Simulation summary

At the GGA-PBEsol level, KYS2 (R-3m) (+0.75% biaxial strain in the (0001) plane) shows a strain component in the direction normal to (0001) of -0.501 %.
At the GGA-PBEsol level, Ga2AlP3 (P3m1) shows a computed E_g^dir of 1.879 eV.
According to revPBE+D3(BJ), RbO3I (R3m) has a computed E_gap of 2.04 eV. Measurements on it find an optical gap of 4.0 eV (at an unstated temperature).
At the HSE06@PBE level, 3C-SiC (F-43m) (+3% biaxial strain in the (110) plane) shows a computed E_g^dir of 5.272 eV. In experiments on unstrained SiC (3C, F-43m), the smallest direct gap is 6.0 eV (298 K).